Computed values

PET-MAD-S 1.6 (machine-learned potential) gives GaVC2 in R3m, No. 160 an elastic stiffness coefficient c44 of 50.41 GPa, a VRH Poisson's ratio of 0.327, an isotropic aggregate VP of 7.142 km/s, a polycrystalline shear wave velocity of 3.622 km/s and an elastic Debye temperature θD of 527.9 K.
As measured, Sc (P63/mmc) has a Poisson's ratio of 0.279 (polycrystal, 295 K), a longitudinal speed of sound of 5.57 km/s, a transverse speed of sound of 3.07 km/s (polycrystal, transducer transit time) and a Debye temperature of 352 K (low-temperature limit (0 K)). DFT-r2SCAN predicts that fcc Sc has an elastic stiffness coefficient c44 of 29.21 GPa, a VRH Poisson's ratio of 0.347, an isotropic aggregate VP of 5.012 km/s, a polycrystalline shear wave velocity of 2.427 km/s and an elastic Debye temperature θD of 277.0 K.
DFT-PBEsol gives In3P2Sb in I-4m2, No. 119 (remark: doubtful) an elastic stiffness coefficient c44 of 32.60 GPa, a VRH Poisson's ratio of 0.309, an estimated Vickers hardness (empirical correlation) of 3.743 GPa, an isotropic aggregate VP of 4.162 km/s, a polycrystalline shear wave velocity of 2.189 km/s and an elastic Debye temperature θD of 239.3 K.
DFT (LDA) gives Sb2S3 in R-3m, No. 166 an elastic stiffness coefficient c44 of 39.74 GPa and a VRH Poisson's ratio of 0.234.
PET-OMAD-S (machine-learned potential) gives InSn2N in P63/mmc an elastic stiffness coefficient c44 of 10.11 GPa, a VRH Poisson's ratio of 0.366, an isotropic aggregate VP of 3.276 km/s, a polycrystalline shear wave velocity of 1.507 km/s and an elastic Debye temperature θD of 185.4 K.
SevenNet-0+D3(BJ) (machine-learned potential) gives LaYAlGaO6 in R3, No. 146 an elastic stiffness coefficient c44 of 44.53 GPa, a VRH Poisson's ratio of 0.321, an isotropic aggregate VP of 6.339 km/s, a polycrystalline shear wave velocity of 3.256 km/s and an elastic Debye temperature θD of 486.7 K.
CHGNet 0.3.0+D3(BJ) (machine-learned potential) gives Li2TaPO6 in R3, No. 146 an elastic stiffness coefficient c44 of 26.25 GPa, a VRH Poisson's ratio of 0.292, an isotropic aggregate VP of 5.237 km/s, a polycrystalline shear wave velocity of 2.838 km/s and an elastic Debye temperature θD of 447.0 K.
As measured, TiB2 (P6/mmm) has a C44 of 260 GPa (single crystal, dynamic resonance), a Poisson's ratio of 0.11 (polycrystal), a longitudinal speed of sound of 11.3 km/s (ceramic, elastic shock wave velocity), a transverse speed of sound of 7431 m/s (ceramic) and a Debye temperature of 820 K (calorimetric, low temperature, acoustic modes only convention, low-temperature heat capacity). SevenNet-0 (machine-learned potential) gives hexagonal TiB2 an elastic stiffness coefficient c44 of 151.0 GPa, a VRH Poisson's ratio of 0.272, an isotropic aggregate VP of 9.928 km/s, a polycrystalline shear wave velocity of 5.557 km/s and an elastic Debye temperature θD of 899.2 K.